{"formula": "Cd3Hg3Be5ZnS12", "sg": "P31m, no. 157", "case": "(0001) in-plane biaxial strain of -3%", "xc": "HSE06@PBE", "calculated direct band gap [eV]": 1.510}
{"formula": "α-CsPbI3", "case": "2 GPa", "xc": "LDA", "volume [Å^3/atom]": 43.0, "experimental value": "CsPbI3 (Pnma) at ambient pressure: volume 47.46 Å³/atom (295 K, diffraction)"}
{"formula": "BaHf2O5", "sg": "C2/m, no. 12", "case": "+2.25% strain applied along the [010] axis", "xc": "GGA-PBEsol", "a-axis lattice constant [Å]": 18.02, "lattice constant b [Å]": 4.171, "lattice parameter c [Å]": 9.657, "ρ_calc [g/cc]": 8.069, "average nearest-neighbor distance ⟨d_NN⟩ [Å]": 2.091, "shortest Hf–neighbor distance in the first coordination shell [Å]": 1.918}
{"formula": "SiO2", "sg": "P1, no. 1", "xc": "HSE06@PBE", "calculated VBM–CBM gap [eV]": 7.54, "experimental value": "SiO2 (amorphous, fused silica): band gap 8.9 eV"}
{"formula": "SrZrPd2Bi2", "sg": "R3m, no. 160", "case": "-0.5% strain applied along the [1-100] axis", "xc": "GGA-PBEsol", "volume [Å^3/atom]": 24.8}
{"formula": "Hf2Se3S", "case": "sheet, -0.8% uniaxial strain along a shortest lattice vector", "xc": "GGA-PBEsol", "calculated direct band gap [eV]": 0.444}
{"formula": "Zr5AlSb3", "sg": "P63/mcm, no. 193", "xc": "GGA-PBE", "calculated VBM–CBM gap [eV]": 0.00}
{"formula": "γ-TiAl", "sg": "P4/mmm", "xc": "vdW-DF-cx", "density of states within about 0.2 eV of the Fermi energy [states/eV per atom]": 0.905, "mean magnitude of the group velocity on the Fermi surface [10⁵ m/s]": 3.655}
{"formula": "KCuVN2", "sg": "P-4m2, no. 115", "xc": "GGA-PBEsol", "magnetic moment per atom [μB per atom]": 0.17}
{"formula": "L12 Au3Ni", "sg": "Pm-3m, no. 221", "case": "4 GPa", "xc": "GGA-PBE", "volume [Å^3/atom]": 15.8}
{"formula": "Ti3VSi4", "sg": "Pmmm", "xc": "MACE-MPA-0 (machine-learned potential)", "Hill shear modulus [GPa]": 48.92, "Young's modulus (Voigt–Reuss–Hill average) [GPa]": 131.2}
{"formula": "Sr3SnTi2O9", "sg": "P4/mmm, no. 123", "xc": "GGA-PBE", "calculated VBM–CBM gap [eV]": 1.87}